Crystal & Space group & measured & Theory & Remark & net magnetization [μB/atom] \\
\hline
AlB2-type CrB$_{2}$ & - & - & BLYP & in its own antiferromagnetic order & 0.0 \\
marcasite-type FeSe$_{2}$ & - & - & vdW-DF-cx & - & 0.0 \\
rock-salt CeN & - & - & r2SCAN+D4 & - & 0.3 \\
1T-CrTe2 & P-3m1 & saturation moment per atom = 0.5667 μB & rVV10 & - & 0.8 \\
orthorhombic Rb$_{2}$CuCl$_{4}$ & Cmce & - & LDA & in its own antiferromagnetic order & 0.0 \\
Cu$_{2}$MnAl Heusler alloy & - & saturation moment per atom = 0.95 μB (moment per Mn) & MS2 & - & 0.9 \\
full-Heusler Co$_{2}$VGa & - & saturation moment per atom = 0.487 μB (L2_1) & RPBE & - & 0.5 \\
hexagonal YMnO$_{3}$ & P6$_{3}$cm & YMnO3 (hexagonal, P63cm): saturation moment per atom = 0.04 μB (in a saturating field, average per Mn over oxygen-deficient strained film on Al2O3 with coexisting ferromagnetic and antiferromagnetic regions, SQUID magnetometry) & r2SCANh & - & 0.3 \\
L12 YPd$_{3}$ & - & - & vdW-DF3-opt2 & - & 0.0 \\
MoBr3 & Pmmn & - & r2SCAN+rVV10 & in its own antiferromagnetic order & 0.0 \\
hcp Tb & P6$_{3}$/mmc & saturation moment per atom = 9.34 μB (hcp, 0 K) & optB88-vdW & 4f moments left out & 0.0 \\
CuAl2-type Fe$_{2}$B & - & saturation moment per atom = 1.27 μB (CuAl2 type) & vdW-DF-cx & - & 1.2 \\
L10 MnPt & - & - & vdW-DF-cx & in its own antiferromagnetic order & 0.0 \\
orthorhombic Cs$_{2}$CuCl$_{4}$ & Pnma & Cs2CuCl4 (I4/mmm): saturation moment per atom = 0.1457 μB (along c, 2 K, magnetometry) & optB86b-vdW & in its own antiferromagnetic order & 0.0 \\
Ni3TeO6 & R3 & - & B3LYP & in its own antiferromagnetic order & 0.0 \\
tetragonal Sr$_{2}$CuO$_{2}$Br$_{2}$ & I4/mmm & - & BLYP & it relaxed far from the starting structure & 0.0 \\